Simulation summary

crystal  space group  case  functional  remark  result  experimental value
(110)-oriented Ga-III surface  I4/mmm  6.0 Å thin film  r²SCAN  -  γ_surf 0.59 J/m²  Ga (Cmce): mean surface energy = 0.77 J/m² (293 K)
BaLaCuO4  I4mm  Cd substituting for Cu, 1 in 5  HSE06  doubtful: it includes the strain energy of another functional's geometry  ΔE_sub -1.02 eV  -
SrIrZn2  P63/mmc  -  PBEsol  without LO-TO splitting  top zone-centre optical mode 205 cm-1  -
LaTiO3  C2/m  -  AM05  -  density of electronic states g(E) within roughly 0.2 eV on either side of the Fermi level 0.278 states/eV per atom  -
WAlC2  P3m1  Si substituting for C (next to 1 Al and 3 W), 1 in 18  BLYP  -  density of electronic states g(E) within roughly 0.4 eV on either side of the Fermi level 0.337 states/eV per atom  -
Ta2GaC MAX phase  P63/mmc  Bi dopant on a Ga site (Bi_Ga), 1 out of 8  PBEsol  -  ΔE_sub 2.00 eV  -
(001)-oriented SrPb2F6 surface  Immm  12.4 Å thin film  r2SCAN+rVV10  -  ionization energy 6.47 eV  -
FePt6Cu  Fm-3m  neutral vacant Fe site (Va_Fe), supercell size: 32 atoms  r2SCAN+rVV10  not the ground state; doubtful  total magnetization of the cell 12.39 μB  -
Ti2MnIn  P4/mmm  -  r2SCAN+SOC  -  density of electronic states g(E) within roughly 0.4 eV on either side of the Fermi level 0.524 states/eV per atom  -
KGeH3  P21/m  In substituting for Ge, 1 in 6  LDA  doubtful: it includes the strain energy of another functional's geometry  ΔE_sub 1.26 eV  -
NbMoCu2Al8  P312  -  r²SCAN  -  length of lattice vector a 4.898 Å; unit-cell parameter c 8.661 Å  -
Bi2In3SbTe9  Cm  two-dimensional crystal, 2L  HSE06+D3  doubtful  ionization energy 5.46 eV  -
(100)-oriented GaAlAsSb surface  Pmm2  18.8 Å thin film  WC  -  ionization energy 4.57 eV  -
RbNa2AcI6  R3  neutral vacant I site (Va_I) (3-fold site), supercell size: 30 atoms  TASK  -  total magnetization of the cell 1.006 μB; maximum local spin moment 0.141 μB  -
ZrV3Mo2N6  P3m1  -  r²SCAN  -  density of electronic states g(E) within roughly 0.4 eV on either side of the Fermi level 0.517 states/eV per atom  -
In5NP4  Cm  neutral vacant P site (Va_P) (site 3 of 4), supercell size: 30 atoms, reference: pure elements  HSE06  doubtful: it includes the strain energy of another functional's geometry  defect formation energy 2.42 eV  -
Hf3SnS8  P2/m  -  r2SCAN+rVV10  -  calculated bandgap 0.87 eV  -
Cu4Zn3Al2  P-3m1  -  HSE06  -  calculated bandgap 0.00 eV  -
SrCa3Mg  Pm-3m  Sc dopant on a Sr site (Sc_Sr), 1 out of 6  PBEsol  -  mean dopant-site bond length (CN = 14) 3.735 Å; change in cell volume per atom -2.374 %  -
(100)-oriented MnPt7Si2 surface  I4/mmm  7.9 Å thin film  r²SCAN  not the ground state  density of electronic states g(E) within roughly 0.2 eV on either side of the Fermi level 0.550 states/eV per atom; spin polarization P close to the Fermi level -5.87 %; maximum local spin moment 4.370 μB  -
InGa4Bi  P6/mmm  -  PBEsol  -  average volume per atom 21.9 A^3/atom  -
BaPdI4O12  P1  neutral vacant O site (Va_O) (site 9 of 12), supercell size: 36 atoms  r2SCAN+D3(BJ)  -  calculated maximum gap around the Fermi energy 1.849 eV; calculated E_LUMO − E_HOMO 1.849 eV  undoped BaPdI4O12 (P1): band gap = 1.97 eV (UV-vis diffuse reflectance)
ordered AlP0.8Sb0.2  I-4  neutral P interstitial (P_i), supercell size: 40 atoms, reference: pure elements  r2SCAN+rVV10  doubtful: it includes the strain energy of another functional's geometry  defect formation energy 3.03 eV  -
Y2ZnAl  P4/mmm  -  vdW-DF2  -  density of electronic states g(E) within roughly 0.4 eV on either side of the Fermi level 0.680 states/eV per atom  -